First-principles data

According to HSE06, Hf3GaN (space group Cmcm, no. 63) has a calculated band gap of 0.00 eV.
At the r2SCAN level, BaBeH2F2 (space group Pnma, no. 62) shows a calculated band gap of 4.70 eV.
At the HSE06 level, LiDyOF2 (space group Cmcm, no. 63) (remark: 4f levels left out) shows a calculated band gap of 6.74 eV.
At the r2SCAN level, Be9C3N2 (space group Immm) shows a calculated band gap of 2.15 eV.
According to GW (G₀W₀@r2SCAN), Tl2CaO2 (space group R-3m, no. 166) (start: r²SCAN) has a calculated band gap of 2.71 eV.
According to r2SCAN, Ca6HgI12 (space group R-3, no. 148) has a calculated band gap of 3.88 eV.
According to r2SCANh, Cu16AuB15S32 (space group P-4) has a calculated band gap of 0.00 eV.
According to HSE06, K6MgTa2(PO4)6 (space group P3, no. 143) has a calculated band gap of 5.34 eV.
At the HSE06 level, Ba5P3 (space group Pnma, no. 62) shows a calculated band gap of 0.00 eV.
At the r2SCAN+rVV10 level, Li9La2Mg3As7 (space group P-6) shows a calculated band gap of 0.70 eV.
According to HSE06, ScNb3O6 (space group P6_322, no. 182) has a calculated band gap of 1.91 eV.
At the r2SCANh level, CuMg31Ti7NbN32 (space group P1, no. 1) shows a calculated band gap of 1.81 eV.
According to HSE06, Zr2TiO6 (space group P4_2/mnm, no. 136) has a calculated band gap of 4.24 eV.
At the HSE06 level, CuGeAsSe (space group R3m, no. 160) shows a calculated band gap of 0.00 eV.
According to HSE06, Bi12MnO20 (space group I222, no. 23) has a calculated band gap of 2.45 eV.
At the r2SCAN level, Sr3(BO3)P (space group P6_3/mmc, no. 194) shows a calculated band gap of 2.57 eV.
At the HSE06 level, MgAl2GeO6 (space group R-3) shows a calculated band gap of 5.10 eV.
According to HSE06, TeO3 (space group Cmcm) has a calculated band gap of 2.66 eV. As measured, TeO3 (VF3-type rhombohedral (phase I, beta-TeO3), R-3c) has a band gap of 3.25 eV (powder).
According to HSE06, La2HfTe4Se (space group Pnma, no. 62) has a calculated band gap of 1.01 eV.
According to HSE06, Li3GaN2 (space group Ia-3, no. 206) has a calculated band gap of 3.74 eV. In the lab, Li3GaN2 (Ia-3) shows an optical gap of 4.15 eV (optical absorbance).
At the HSE06 level, Ca2Al2Hf2O9 (space group Pbcn, no. 60) shows a calculated band gap of 6.84 eV.
At the r2SCAN level, Sr3SnSeS3 (space group R3m, no. 160) shows a calculated band gap of 1.44 eV.
At the HSE06 level, K2MgSiTe4 (space group I-42m, no. 121) shows a calculated band gap of 2.03 eV.
According to HSE06, Rb2HfSi3O9 (space group P63/m) has a calculated band gap of 6.65 eV.
At the r2SCAN level, orthorhombic Ba2SiO4 (space group Pnma) shows a calculated band gap of 5.40 eV.
According to HSE06, Sr2LaAl3Sn2O12 (space group I41/acd) has a calculated band gap of 5.39 eV.
At the HSE06 level, ordered Mg0.5Zn0.5S (space group I-42d, no. 122) shows a calculated band gap of 3.98 eV.
According to r2SCAN, GdFeO3-type ErAlO3 (remark: 4f levels left out) has a calculated band gap of 6.68 eV.
At the r2SCAN+rVV10 level, LiZnGaAs2 (space group P-4m2) shows a calculated band gap of 0.68 eV.
According to HSE06, KGdH4 (space group Pnma, no. 62) has a calculated band gap of 3.86 eV.
At the r2SCAN+rVV10 level, RaMgF4 (space group Cmcm, no. 63) shows a calculated band gap of 7.65 eV.
At the r2SCAN level, PdSc15O16(SeO3)8 (space group P1, no. 1) shows a calculated band gap of 1.41 eV.